Simulation summary

At the DFT-PBEsol level, Al2NbNi4Sc (No. 187) (remark: without LO-TO splitting) shows a maximum zone-center phonon frequency (no LO-TO splitting) of 372 cm⁻¹.
At the MACE-MPA-0 (machine-learned potential) level, Al2Ba2O5 (No. 71) (remark: without LO-TO splitting) shows a maximum zone-center phonon frequency (no LO-TO splitting) of 1014 cm⁻¹.
According to DFT (r2SCAN), Fe3Re5 (No. 65) (remark: without LO-TO splitting) has a maximum zone-center phonon frequency (no LO-TO splitting) of 238 cm⁻¹.
At the PET-OMat-S (machine-learned potential) level, Au3NbS2Se2 (No. 35) (remark: without LO-TO splitting) shows a maximum zone-center phonon frequency (no LO-TO splitting) of 364 cm⁻¹.
At the DFT-PBEsol level, Ga2Ni2Sr (No. 70) (remark: without LO-TO splitting) shows a maximum zone-center phonon frequency (no LO-TO splitting) of 280 cm⁻¹.
According to SevenNet-l3i5 (machine-learned potential), Ba2CaO9Ru3 (No. 166) (remark: without LO-TO splitting) has a maximum zone-center phonon frequency (no LO-TO splitting) of 660 cm⁻¹.
According to GFN1-xTB (tight binding), InAl4P4N (Imm2) (remark: without LO-TO splitting) has a maximum zone-center phonon frequency (no LO-TO splitting) of 414 cm⁻¹.
According to PET-OMAD-S (machine-learned potential), AsCdCuLaP (No. 8) (remark: without LO-TO splitting) has a maximum zone-center phonon frequency (no LO-TO splitting) of 299 cm⁻¹.
According to DFT (r2SCAN), Mn4Si7 (P-4c2) (-1.6% uniaxial strain along [001]) (remark: without LO-TO splitting) has a maximum zone-center phonon frequency (no LO-TO splitting) of 553 cm⁻¹.
According to PET-MAD-S 1.6+D3(BJ) (machine-learned potential), Tl3Ga3Se4Te2 (Cm) (remark: without LO-TO splitting) has a maximum zone-center phonon frequency (no LO-TO splitting) of 292 cm⁻¹.
According to MACE-MPA-0 (machine-learned potential), O6Ru2Sr (No. 193) (remark: without LO-TO splitting) has a maximum zone-center phonon frequency (no LO-TO splitting) of 534 cm⁻¹. When O6Ru2Sr (layered hexagonal, Ru honeycomb, P-31m) is measured, the highest zone-centre phonon is 632.5 cm⁻¹ (powder, 300 K, polarized Raman).
At the PET-OMAD-S (machine-learned potential) level, Sc4SSe5 (C2/m) (remark: without LO-TO splitting) shows a maximum zone-center phonon frequency (no LO-TO splitting) of 308 cm⁻¹.
According to MACE-MPA-0 (machine-learned potential), CoFe4Ge2 (No. 166) (remark: without LO-TO splitting) has a maximum zone-center phonon frequency (no LO-TO splitting) of 240 cm⁻¹.
At the MACE-MPA-0 (machine-learned potential) level, C2CrN3Zr4 (No. 107) (remark: not the ground state; without LO-TO splitting) shows a maximum zone-center phonon frequency (no LO-TO splitting) of 694 cm⁻¹.
According to DFT (LDA), LiO2Y (No. 194) (remark: without LO-TO splitting) has a maximum zone-center phonon frequency (no LO-TO splitting) of 912 cm⁻¹.
According to MACE-MPA-0 (machine-learned potential), Ba2MnZnO2SeS (P3m1) (remark: without LO-TO splitting) has a maximum zone-center phonon frequency (no LO-TO splitting) of 579 cm⁻¹.
According to PET-OMat-S (machine-learned potential), CrFeSe6Sr2 (No. 225) (remark: without LO-TO splitting) has a maximum zone-center phonon frequency (no LO-TO splitting) of 216 cm⁻¹.
At the DFT-PBEsol level, Al4CuPt2 (No. 139) (remark: without LO-TO splitting) shows a maximum zone-center phonon frequency (no LO-TO splitting) of 339 cm⁻¹.
At the PET-OMAD-S (machine-learned potential) level, C3V2Zr2 (No. 160) (remark: without LO-TO splitting) shows a maximum zone-center phonon frequency (no LO-TO splitting) of 676 cm⁻¹.
At the DFT-PBEsol level, Nb2VW (No. 123) (remark: without LO-TO splitting) shows a maximum zone-center phonon frequency (no LO-TO splitting) of 265 cm⁻¹.
At the PET-OMat-S (machine-learned potential) level, Ni3PtV2 (No. 123) (remark: without LO-TO splitting) shows a maximum zone-center phonon frequency (no LO-TO splitting) of 277 cm⁻¹.
According to DFT (LDA), HfCrIr6 (P4/mmm) (remark: without LO-TO splitting) has a maximum zone-center phonon frequency (no LO-TO splitting) of 212 cm⁻¹.
According to MACE-MPA-0 (machine-learned potential), C2CrMo3N2 (No. 187) (remark: without LO-TO splitting) has a maximum zone-center phonon frequency (no LO-TO splitting) of 655 cm⁻¹.
At the PET-OMat-S (machine-learned potential) level, Al3Co2Ni3 (No. 6) (remark: without LO-TO splitting) shows a maximum zone-center phonon frequency (no LO-TO splitting) of 364 cm⁻¹.
At the PET-OMat-S (machine-learned potential) level, RhCuPt3 (I4mm) (remark: without LO-TO splitting) shows a maximum zone-center phonon frequency (no LO-TO splitting) of 189 cm⁻¹.
At the DFT-PBEsol level, Rb2KAg3Sb2 (R-3m) (remark: without LO-TO splitting) shows a maximum zone-center phonon frequency (no LO-TO splitting) of 202 cm⁻¹.
According to DFT-PBEsol, LaAu4In3 (P4/mmm) (remark: without LO-TO splitting) has a maximum zone-center phonon frequency (no LO-TO splitting) of 187 cm⁻¹.
According to hybrid DFT (HSE06), Pd2PtYb (No. 123) (remark: without LO-TO splitting) has a maximum zone-center phonon frequency (no LO-TO splitting) of 165 cm⁻¹.
At the DFT (r2SCAN) level, Nb2MoNi (Fm-3m) (remark: without LO-TO splitting) shows a maximum zone-center phonon frequency (no LO-TO splitting) of 226 cm⁻¹.
According to DFT (LDA), trigonal Te (remark: without LO-TO splitting) has a maximum zone-center phonon frequency (no LO-TO splitting) of 126 cm⁻¹. Experiment gives it a highest zone-centre phonon of 140 cm⁻¹ (trigonal, 300 K, Raman scattering).
At the HSE03 level, BaSr3Pd (I4mm) (remark: without LO-TO splitting) shows a maximum zone-center phonon frequency (no LO-TO splitting) of 124 cm⁻¹.
At the rVV10 level, Br8C8O2Te2 (No. 2) (remark: without LO-TO splitting) shows a maximum zone-center phonon frequency (no LO-TO splitting) of 1570 cm⁻¹.